DFT results

With PBE, we obtain for PtRuGeSi [Pmn21] a calculated band gap of 0.00 eV.

Calculations on HgPbS2 [#156] with PBEsol yield an energy of formation of -0.30 eV/atom.

Calculations on CuO (cupric oxide) [#131] with MACE-MPA-0 (machine-learned potential) (remark: without LO-TO splitting) yield a top optical phonon of 459 cm-1. When CuO (monoclinic tenorite, C2/c) is measured, the highest zone-centre phonon is 633.5 cm⁻¹ (powder, in situ Raman).

With PBE, we obtain for Zn5CaO6 [#115] a mean electron mass of 0.20 m_e.